{"compound": "KCaClBr2", "space_group": "Cmcm", "method": "r2SCAN+D3(BJ)-ATM", "calculated smallest direct gap [eV]": 5.325}
{"compound": "Ga4AlSb5", "space_group": "I-4m2", "system": "(100) surface, 8.7 Å film", "method": "r2SCAN", "calculated smallest direct gap [eV]": 0.809, "measured": "Al0.2Ga0.8Sb (alloy, F-43m): band gap = 0.94 eV (300 K, cast ingot, p-type 8.6e17 to 2.8e18 cm-3, optical)"}
{"compound": "YBiO3(0001) slab", "space_group": "R-3", "system": "9.8 Å slab", "method": "MS1", "calculated smallest direct gap [eV]": 2.942, "measured": "YBiO3 (defective fluorite-type cubic, Fm-3m): smallest direct gap = 3.6 eV (film, spectroscopic ellipsometry and optical transmission)"}
{"compound": "InAlPAs(010) slab", "space_group": "Cm", "system": "4.1 Å slab", "method": "HSE06", "calculated smallest direct gap [eV]": 2.835}
{"compound": "SnGeS3", "space_group": "P21/c", "system": "freestanding sheet, 2L", "method": "sX-LDA", "calculated smallest direct gap [eV]": 2.005, "measured": "bulk SnGeS3 (P21/c): band gap = 2.23 eV"}
{"compound": "Y2PbTe4(001) slab", "space_group": "C2/m", "system": "6.8 Å slab", "method": "LDA", "calculated smallest direct gap [eV]": 0.448}
{"compound": "CaYO2Cl(010) slab", "space_group": "C2/m", "system": "3.9 Å slab", "method": "HISS", "calculated smallest direct gap [eV]": 5.552}
{"compound": "In5NP3As(010) slab", "space_group": "Cm", "system": "6.1 Å slab", "method": "LDA", "calculated smallest direct gap [eV]": 0.868}